Compound, Space group, Case, Theory, Remark, Result, experiment
AlGa₃N₄, P3m1, -, PET-OMAD-S+D3(BJ) (machine-learned potential), -, G_Hill 103.5 GPa; E_Hill 263.5 GPa; stiffness matrix element C11 345.3 GPa; stiffness matrix element C12 137.5 GPa; stiffness matrix element C13 98.12 GPa; stiffness matrix element C33 377.0 GPa, -
Cd3MnSe4, Pmm2, -, MACE-MPA-0 (machine-learned potential), -, G_Hill 12.97 GPa; E_Hill 35.24 GPa; ω_max(Γ) of the simulation cell 199.4 cm-1; ν_VRH 0.359; polycrystalline longitudinal sound velocity 3.420 km s⁻¹; transverse sound velocity vt of the polycrystalline aggregate 1.606 km s⁻¹, -
MnBaS₃, P6₃/mmc, -, MACE-MPA-0 (machine-learned potential), -, G_Hill 9.78 GPa; E_Hill 27.39 GPa; ν_VRH 0.401, -
TiWAl6, P4/mmm, -, EAM (force field), doubtful: it relaxed to a cell whose proportions differ from the given one's by over 8%, G_Hill 25.16 GPa; E_Hill 68.52 GPa; stiffness matrix element C11 107.6 GPa; stiffness matrix element C12 75.15 GPa; stiffness matrix element C13 69.60 GPa; stiffness matrix element C33 100.1 GPa, -
SrBr2, Fm-3m, on the lattice of SrCl2, PW91, -, G_Hill 14.18 GPa; E_Hill 39.47 GPa; stiffness matrix element C11 101.6 GPa; stiffness matrix element C12 40.03 GPa; stiffness matrix element C44 7.94 GPa, -
Al₅InP₆, Cm, -, PET-OMAD-S (machine-learned potential), -, G_Hill 38.61 GPa; E_Hill 99.71 GPa; ν_VRH 0.291; Vickers hardness (empirical model) 5.830 GPa; polycrystalline longitudinal sound velocity 6.792 km s⁻¹; transverse sound velocity vt of the polycrystalline aggregate 3.687 km s⁻¹, -
GaIn₂N₂As, Imm2, -, PET-OMAD-S+D3(BJ) (machine-learned potential), -, G_Hill 43.02 GPa; E_Hill 114.2 GPa; ν_VRH 0.328; Vickers hardness (empirical model) 6.497 GPa; polycrystalline longitudinal sound velocity 5.064 km s⁻¹; transverse sound velocity vt of the polycrystalline aggregate 2.564 km s⁻¹, -
CrInO₃, R3c, -, PET-OMat-S (machine-learned potential), -, G_Hill 85.74 GPa; E_Hill 219.8 GPa; stiffness matrix element C11 305.9 GPa; stiffness matrix element C12 129.8 GPa; stiffness matrix element C13 109.1 GPa; stiffness matrix element C33 225.7 GPa, -
Mg₂PBr, R3m, keeping the Mg₂PI lattice, PET-OMat-S+D3(BJ) (machine-learned potential), -, G_Hill 7.29 GPa; E_Hill 18.29 GPa; stiffness matrix element C11 56.35 GPa; stiffness matrix element C12 30.76 GPa; stiffness matrix element C13 2.11 GPa; stiffness matrix element C33 4.07 GPa, -
Ni₃IrSi₈, Cmmm, -, SevenNet-0 (machine-learned potential), -, G_Hill 11.81 GPa; E_Hill 34.52 GPa; ν_VRH 0.461; polycrystalline longitudinal sound velocity 5.249 km s⁻¹; transverse sound velocity vt of the polycrystalline aggregate 1.415 km s⁻¹; Debye temperature ΘD from the average sound velocity 199.9 K, -
stishovite (SiO2), P42/mnm, at 5 GPa, DFT-r2SCAN, -, G_Hill 234.0 GPa; E_Hill 569.3 GPa; stiffness matrix element C11 482.6 GPa; stiffness matrix element C12 237.3 GPa; stiffness matrix element C13 207.9 GPa, "SiO2 (P42/mnm) at ambient pressure: Young's modulus 536.2 GPa (single crystal, Hill average of measured single-crystal constants), C11 455 GPa (single crystal, Brillouin scattering); SiO2 (stishovite (rutile structure), P42/mnm) at ambient pressure: shear modulus 220 GPa (298 K, isotropic average), C12 211 GPa (298 K); SiO2 (stishovite, P42/mnm) at ambient pressure: C13 204 GPa (Brillouin scattering)"
Zr₃SrBa₂O₉, P4/mmm, -, rigid-ion Morse (force field), -, G_Hill 102.5 GPa; E_Hill 258.5 GPa; stiffness matrix element C11 383.1 GPa; stiffness matrix element C12 80.09 GPa; stiffness matrix element C13 79.12 GPa; stiffness matrix element C33 383.6 GPa, -